{"compound": "Hf₂Mn₂CSi₂", "space_group": "I4/mmm", "system": "no spin", "method": "HISS", "remark": "doubtful: it includes the strain energy of another functional's geometry", "energy relative to the ferromagnetic start [meV per Mn atom]": 770.4}
{"compound": "B₂PAs", "space_group": "Cm", "method": "evGW0@r2SCAN", "calculated band gap [eV]": 1.71}
{"compound": "NbCuO₃", "space_group": "C2/m", "system": "+3% uniaxial strain along [100]", "observed": "unstrained NbCuO3 (C2/m): band gap = 2.0 eV", "method": "DFT (PBEsol)", "calculated band gap [eV]": 1.07}
{"compound": "Y₃PS₂", "space_group": "C2/m", "system": "C2/m order", "method": "optB88-vdW", "density of states within about 0.4 eV of the Fermi level [states/eV per atom]": 0.369}
{"compound": "monoclinic barium bismuth oxide", "space_group": "C2/m", "observed": "a = 4.354 Å (perovskite, pseudo-cubic cell parameter of monoclinic crystal, powder x-ray diffraction, on the paper's own axes); BaBiO3 (orthorhombic): density = 7.88 g/cm³", "method": "DFT (r2SCAN)", "lattice constant a [Å]": 10.65, "lattice constant b [Å]": 6.156, "lattice constant c [Å]": 6.214, "density [g/cm³]": 7.880, "mean distance to the nearest neighbour [Å]": 2.262, "β of the conventional cell [°]": 125.3}
{"compound": "Hf2ZrTiO8", "space_group": "P-42m", "method": "DFT (PBEsol)", "remark": "doubtful", "hole mass (harmonic mean over directions) [m_e]": 2.269}
{"compound": "GaAl4P4As", "space_group": "R3m", "system": "+3.6% shear strain between [0001] and [11-20]", "method": "revPBE0", "calculated smallest direct gap [eV]": 3.477, "median energy of the optical transitions [eV]": 6.404}
{"compound": "Al₄Ni₂PtCo", "space_group": "P4mm", "method": "SevenNet-0 (machine-learned potential)", "shear modulus (Hill average) [GPa]": 28.81, "Young's modulus (Hill average) [GPa]": 81.76, "elastic constant C11 [GPa]": 181.2, "elastic constant C12 [GPa]": 158.6, "elastic constant C13 [GPa]": 160.1, "elastic constant C33 [GPa]": 202.3}
{"compound": "BaAg2SiTeS2Se", "space_group": "P1", "method": "DFT (r2SCAN)", "remark": "doubtful: it includes the strain energy of another functional's geometry", "energy of formation [eV per atom]": -0.90}
{"compound": "L12 titanium trialuminide", "space_group": "Pm3̄m", "system": "-2% uniaxial strain along [110]", "method": "EAM (force field)", "volume [Å³ per atom]": 16.5}
{"compound": "PbAu", "space_group": "P6₃/mmc", "method": "DFT (r2SCAN)", "density [g/cm³]": 13.16, "mean distance to the nearest neighbour [Å]": 2.910, "lattice constant a [Å]": 4.562, "lattice constant c [Å]": 5.659, "mean distance from the Pb site to its 6 nearest neighbours [Å]": 2.990}
{"compound": "HfSc₂Ba₃O₉", "space_group": "P3̄m1", "method": "DFT (r2SCAN)", "density of states within about 0.4 eV of the Fermi level [states/eV per atom]": 0.797}